Calculations on a neutral missing Te atom (site 4 of 4) in WMo3Te8 (P-6m2) (relative to the pure elements, supercell of 36 atoms) with DFT-r2SCAN (remark: doubtful: it includes the strain energy of another functional's geometry) yield a formation energy E_f of 1.76 eV.
Calculations on HfZrGe2O8 (I-4m2) with DFT-PBE yield a V/N of 12.1 A^3/atom.
With DFT-PBE, we obtain for a neutral missing Si atom in Mg2SnSiN4 (I-4) (40-atom simulation cell) an average outward displacement of the defect's nearest neighbors of 0.433 Å and a maximum displacement of a host atom from its unrelaxed position of 0.436 Å.
With DFT (LDA), we obtain for a neutral Se antisite on the W site (site 2 of 2) in W3MoSe8 (P-6m2) (relative to the pure elements, supercell of 36 atoms) (remark: doubtful: it includes the strain energy of another functional's geometry) a formation energy E_f of 4.42 eV.
With r2SCAN+rVV10, we obtain for MoSi2-type FeAl2 (remark: doubtful: it includes the strain energy of another functional's geometry) a formation energy of -0.27 eV per atom. When FeAl2 (P-1) is measured, the formation enthalpy is -18.9 kcal/mol (298 K).
With HSE06@PBE, we obtain for a neutral In-on-Ga antisite in In3GaN4 (P63mc) (32-atom cell) a theoretical widest DOS gap near the Fermi level EF of 1.171 eV and a theoretical ε(lowest unoccupied) − ε(highest occupied) of 1.171 eV.
With DFT-r2SCAN, we obtain for AuInSn (R-3m) a V/N of 24.4 A^3/atom.
Calculations on GaAl3Sb2As2 (Amm2) with PET-OMat-S (machine-learned potential) yield a V/N of 26.8 A^3/atom.
Calculations on the (11-20) surface of InAu2Bi (P-6m2) (film thickness 8.8 Å) with DFT-r2SCAN yield a work function of 4.29 eV.
With DFT (LDA), we obtain for the (010) surface of WSiGe (Cmmm) (8.0 Å film) a mean nearest-neighbour distance of 2.530 Å, a film thickness (nucleus to nucleus) of 7.089 Å and a minimum nearest-neighbour distance of 2.408 Å.
With PW91, we obtain for the (10-10) surface of Sc2GaN3 (P-3m1) (film thickness 10.9 Å) an ionization potential of 4.08 eV.
With DFT (LDA), we obtain for the (001) surface of YP (Fm-3m) (film thickness 11.2 Å) a DOS within ~0.2 eV of EF of 0.102 states/eV per atom.
Calculations on Si with HSE06@PBE yield a theoretical widest DOS gap near the Fermi level EF of 1.149 eV and a theoretical ε(lowest unoccupied) − ε(highest occupied) of 1.149 eV. Experimentally, Si (Fd-3m) has a band gap of 1.12 eV (adamantine, 300 K).
With DFT-PBE, we obtain for the (11-20) surface of GaAlNP (R3m) (film thickness 5.3 Å) a surface energy γ of 0.73 J m-2.
Calculations on Se substituting for S in CdS (P-3m1) (1 in 18) with HSE06@PBE yield a theoretical widest DOS gap near the Fermi level EF of 1.436 eV and a theoretical ε(lowest unoccupied) − ε(highest occupied) of 1.436 eV. Experiment gives undoped CdS (P63mc) a band gap of 2.4 eV (295 K).
With MACE-MPA-0 (machine-learned potential), we obtain for Ga4AlSbAs4 (Cm) a bulk modulus B of 60 GPa.
Calculations on the (001) surface of Ta2VSi6 (C222) (film thickness 19.4 Å) with DFT-PBEsol yield a DOS within ~0.2 eV of EF of 0.604 states/eV per atom.
With DFT (LDA), we obtain for the (0001) surface of Ti3Al (P63/mmc) (4.6 Å film) a theoretical band gap Eg of 0.00 eV. In experiments on bulk Ti3Al (P63/mmc), the band gap is 0 eV (metallic, no gap).
With DFT-r2SCAN, we obtain for the (0001) surface of dhcp Al (film thickness 16.2 Å) a mean nearest-neighbour distance of 2.822 Å, a film thickness (nucleus to nucleus) of 14.00 Å and a minimum nearest-neighbour distance of 2.822 Å.
With DFT-r2SCAN, we obtain for the (110) surface of TiTaSi4 (F222) (film thickness 4.1 Å) a work function of 4.04 eV.
Calculations on a neutral missing Si atom (site 1 of 2) in GeSi3O8 (C2/m) (relative to the pure elements, supercell of 36 atoms) with DFT-PBEsol yield a formation energy E_f of 14.51 eV.
With revTPSS, we obtain for a neutral missing Ga atom in InGaPSb (R3m) (-0.75% biaxial strain in the (0001) plane of the ordered structure, 28-atom supercell, referenced to the pure elements) (remark: doubtful: it includes the strain energy of another functional's geometry) a formation energy E_f of 1.90 eV.
With r2SCAN+rVV10, we obtain for Cl substituting for S in Cd2SSe (P4/nmm) (1 in 8) a DOS within ~0.4 eV of EF of 0.061 states/eV per atom.
Calculations on Ga-site Cd (site 3 of 3) in InGa3P4 (R3m) (+3% biaxial strain in the (0001) plane (cubic {111}), 1 in 12 substituted) with PET-OMat-S (machine-learned potential) yield a substitution energy E_sub of 1.05 eV.
Calculations on the (010) surface of TiAl2 (Cmmm) (12.1 Å film) with DFT-PBEsol yield a surface energy γ of 1.74 J m-2.
With PET-OMat-S (machine-learned potential), we obtain for Ni2GeSi (P2_1) a softest optical mode frequency at q = 0 (negative if unstable) of 88.35 cm^-1.
Calculations on MnGaSn (P4/nmm) with DFT (LDA) yield a V/N of 16.2 A^3/atom.
Calculations on the (100) surface of Cs2Se3 (Cmc2_1) (film thickness 8.1 Å) with PBE0@PBE yield an ionization potential of 5.37 eV.
With DFT-PBE, we obtain for a neutral missing O atom in Ba2ZrNbO6 (Fm-3m) (30-atom simulation cell) an average outward displacement of the defect's nearest neighbors of 0.043 Å and a maximum displacement of a host atom from its unrelaxed position of 0.049 Å.
With DFT (LDA), we obtain for zinc-blende InSb (F-43m) (remark: doubtful: the k-mesh, or the interpolation on it, may be too coarse) a modulus of rigidity (Hill average) of 15.61 GPa, a Young's modulus (Voigt–Reuss–Hill average) of 42.26 GPa, a c44 of 18.45 GPa, a polycrystalline Poisson's ratio ν (Hill average) of 0.353, a longitudinal acoustic velocity (polycrystalline average) of 3.445 km s⁻¹ and an aggregate shear-wave velocity VS of 1.640 km s⁻¹. Measurements on InSb (F-43m) find a shear modulus of 24.2 GPa (zincblende, isotropic polycrystal average), a Young's modulus of 61.9 GPa (zincblende, isotropic polycrystal average), a C44 of 30.2 GPa (ZnS type, single crystal, adiabatic), a Poisson's ratio of 0.298 (isotropic average of measured elastic constants), a longitudinal speed of sound of 3.8 km/s and a transverse speed of sound of 1.91 km/s (293 K).
Calculations on TaAsP (C2/m) with PET-OMat-S (machine-learned potential) yield a V/N of 17.4 A^3/atom.
Calculations on Ti2HfVGe4Si4 (C222) with WC yield a theoretical band gap Eg of 0.00 eV.